DFT results

We ran DFT (PBEsol) on ZrTi₂TaN₄ (space group R3m) and found that its lowest optical phonon at the zone centre (negative if imaginary) is 115.2 cm⁻¹.
When MoNb₃C₂N₂ (space group P4/mmm) is calculated with r2SCAN meta-GGA, the volume is 10.8 Å³ per atom.
We ran r²SCAN0 on Sn₄ZrS₄Se₆ (space group P3m1) and found that its theoretical band gap is 2.27 eV.
When LaPdGaSn (space group R3m) (fixed LaPdGaAl cell) is calculated with optB88-vdW, the density of states within about 0.2 eV of the Fermi level is 0.526 states/eV per atom and the mean Fermi velocity is 5.032 10⁵ m/s.
We ran PET-MAD-S 1.6 (machine-learned potential) on Ga₅P₄Sb (space group R3m) and found that its shear modulus (Hill average) is 43.35 GPa, its Young's modulus (Hill average) is 108.0 GPa, its elastic constant C11 is 132.8 GPa, its elastic constant C12 is 41.51 GPa, its elastic constant C13 is 34.27 GPa and its elastic constant C33 is 151.8 GPa.
When NiIr2 (space group P-3m1) (on the lattice of RuIr2) is calculated with DFT (PBEsol), the Drude plasma energy (along c) is 6.833 eV, the resistivity times mean free path, ρλ (mean over directions) is 4.875 10⁻¹⁶ Ω m², the resistivity times mean free path, ρλ (in the basal plane) is 4.760 10⁻¹⁶ Ω m² and the resistivity times mean free path, ρλ (along c) is 5.123 10⁻¹⁶ Ω m².
We ran r²SCAN+D3(BJ) on CaHg2Zn2Te5 (space group R3m) and found that its hole mass (harmonic mean over directions) is 0.273 m_e.
When potassium silicide (KSi) (space group P3m1) is calculated with HSE06+D3(BJ), the density of states within about 0.2 eV of the Fermi level is 0.256 states/eV per atom and the mean Fermi velocity is 3.927 10⁵ m/s.
We ran rSCAN on CsLiCdSe2 (space group I-4m2) and found that its theoretical band gap is 2.17 eV.
We ran HSE06 hybrid DFT on ZnCd₂Se₃ (space group P3m1) (-2% axial strain in the [0001] direction) and found that its volume is 26.8 Å³ per atom.
We ran v2-sregTM on Ca₂FeWO₆ (space group Fm-3m) (remark: doubtful: the run may have ended in a false, metastable or unconverged electronic or spin state) and found that its net moment is 0.18 μB per atom.
When MgHgZnCdTe₄ (space group Cm) (biaxially strained by -3% in the (010) plane, cell otherwise fixed) is calculated with DD-PBE0, the theoretical band gap is 1.46 eV.
We ran HSE06 hybrid DFT on GaB₃PAs₃ (space group Cm) and found that its mean distance from the B site to its 4 nearest neighbours is 2.086 Å.
When Al2AsSb (space group P3m1) is calculated with DFT-LDA (remark: without LO-TO splitting), the top optical phonon is 360 cm⁻¹.
We ran SevenNet-0 (machine-learned potential) on tin niobate (SnNb₂O₆) (space group C2/c) (-2.4% axial strain in the [100] direction) and found that its volume is 13.5 Å³ per atom. Experimentally, unstrained SnNb2O6 (C2/c) has a volume of 12.87 Å³/atom (diffraction).
We ran PBEsol+SOC on Y₄FeRuNi₂ (space group I4/mmm) and found that its theoretical band gap is 0.00 eV.